GGA-PBEsol gives Ta substituting for Zn in ilmenite-type ZnSnO3 (R-3) (1 in 8) a calculated largest eigenvalue gap in the neighborhood of the Fermi level of 0.931 eV and a calculated energy separation between the highest filled and lowest empty states of 0.000 eV. As measured, undoped ZnSnO3 (R-3) has an optical gap of 3.7 eV (at an unstated temperature, by optical absorption). HSE06+D3(BJ) gives substitutional P on the S site (next to 3 Ca and 3 Sb) in Ca$_3$Sb$_2$S$_4$Te$_2$ (R$\bar{3}$m) (1 out of 16) (remark: doubtful: the run may have ended in a false, metastable or unconverged electronic or spin state) a calculated largest eigenvalue gap in the neighborhood of the Fermi level of 1.244 eV, a calculated energy separation between the highest filled and lowest empty states of 0.000 eV, a net spin magnetization integrated over the cell of 0.500 μB and a maximum local spin moment of 0.118 μB. HSE06+D3(BJ) predicts that substitutional Ta on the Ti site in ZrTiSnS$_6$ (P3m1) (1 out of 4) (remark: doubtful) has a calculated largest eigenvalue gap in the neighborhood of the Fermi level of 0.785 eV and a net spin magnetization integrated over the cell of 0.998 μB. r²SCAN-L gives substitutional Se on the Sb site (site 2 of 7) in Al$_8$AsSb$_7$ (P3m1) (1 out of 21) a calculated largest eigenvalue gap in the neighborhood of the Fermi level of 0.643 eV and a calculated energy separation between the highest filled and lowest empty states of 0.000 eV. r²SCAN gives a neutral native scandium interstitial (Sc_i) in cubic Ba2O6RuSc (Fm-3m, No. 225) (30-atom cell) (remark: not the ground state) a calculated largest eigenvalue gap in the neighborhood of the Fermi level of 0.596 eV and a calculated energy separation between the highest filled and lowest empty states of 0.000 eV. r²SCAN gives a neutral native O interstitial in BaH$_2$O$_7$Br$_2$ (C2/c) (24-atom supercell) a calculated largest eigenvalue gap in the neighborhood of the Fermi level of 4.306 eV and a calculated energy separation between the highest filled and lowest empty states of 4.306 eV. HSEsol predicts that a neutral Ga vacancy (next to 1 In and 3 Te) in a sheet of In2GaTeSe2 (36-atom cell) has a calculated largest eigenvalue gap in the neighborhood of the Fermi level of 1.357 eV, a net spin magnetization integrated over the cell of 1 μB and a maximum local spin moment of 0.456 μB. DD-r²SCANH gives a neutral vacant Na site in Na$_6$OTe$_2$ (P$\bar{3}$m1) (27-atom supercell) a calculated largest eigenvalue gap in the neighborhood of the Fermi level of 2.276 eV, a calculated energy separation between the highest filled and lowest empty states of 0.763 eV, a net spin magnetization integrated over the cell of 1 μB and a maximum local spin moment of 0.611 μB.